- Pa₃RbCs₂S₈ (P1): r²SCAN+rVV10 net magnetization 0.048 T, spin polarization at E_F 100 %
- BiYTeO₆ (P3̄1c): DFT-r2SCAN volume 14 Å^3/atom
- Bi₂Ba₃ (P3̄m1): DFT-HSE06 calculated minimum direct band gap 0.81 eV, calculated E_gap with SO coupling 0.38 eV, calculated smallest same-k valence-to-conduction gap with SOC 0.61 eV
- Ba2C2I (P-1): r²SCAN+rVV10 volume 30 Å^3/atom
- Y₆CP₂Se₃ (C2/m): DFT-r2SCAN spectral width of the hyperbolic regime 0.05 eV, avg. Im ε_inter for λ from 800 to 2500 nm 2.7
- Sc4Pt2In (P63/mmc): DFT-r2SCAN lightness in the CIE L*a*b* color space 72, a* (CIELAB colour) 5, b* (CIELAB color) 8, C* 9
- LiScTeSe (P3m1): r²SCAN+rVV10 electric field gradient V_zz at Li -0.091 ×10²¹ V/m², EFG asymmetry (Li) 0.00, absolute value of eQV_zz/h at the lithium nucleus 0.088 MHz, highest pure quadrupole resonance frequency of lithium 0.044 MHz, electric field gradient V_zz at Sc 0.42 ×10²¹ V/m², EFG asymmetry (Sc) 0.00
- HfTiCo2Ir2Al2 (P-4m2): DFT-r2SCAN total magnetic moment per atom 0.0 μB per atom
- HfTiMn2Ir2Al2 (P-4m2): DFT-r2SCAN Θ_CW -760 K
- In₄PdLa₅ (P4/mmm): DFT-r2SCAN volume 30 Å^3/atom
- ordered Mg₀.₅Hg₀.₅S (Cm): DFT-r2SCAN ratio of bulk modulus to shear modulus 3.42, longitudinal speed of sound 4.06 km s⁻¹, sound velocity v_T (shear mode) 1.86 km s⁻¹, Debye-averaged speed of sound 2.10 km s⁻¹, Debye temp. 216 K, κ_min 0.52 W m⁻¹ K⁻¹
- Fe₂Sc₃Ge₇ (Cmmm): DFT-r2SCAN ρλ along the worst axis 37.9 ×10⁻¹⁶ Ω m²
- Mn₂MoGeN (P4/mmm): DFT-r2SCAN absolute value of eQV_zz/h at the manganese nucleus 52.6 MHz, highest pure quadrupole resonance frequency of manganese 14.1 MHz, electric field gradient V_zz at Ge 2.06 ×10²¹ V/m², EFG asymmetry (Ge) 0.00, absolute value of eQV_zz/h at the germanium nucleus 9.75 MHz, highest pure quadrupole resonance frequency of germanium 1.62 MHz
- Cu₂Ir₂La₃Si₄ (Immm): DFT-r2SCAN lanthanum 5d density of states at the Fermi energy per eV per lanthanum atom 1.06, lanthanum 4f density of states at the Fermi energy per eV per lanthanum atom 0.081, iridium 5d density of states at the Fermi energy per eV per iridium atom 0.27, copper 3d density of states at the Fermi energy per eV per copper atom 0.12, silicon 3p density of states at the Fermi energy per eV per silicon atom 0.27
- ZrMg₂S₄ (P4₁22): DFT-r2SCAN effective mass of electrons 0.83 m₀
- yttrium indate (R3̄c): DFT-HSE06 calculated band gap 4.3 eV [expt.: YInO3 (P63cm): band gap 3.8 eV (powder, diffuse reflectance edge)]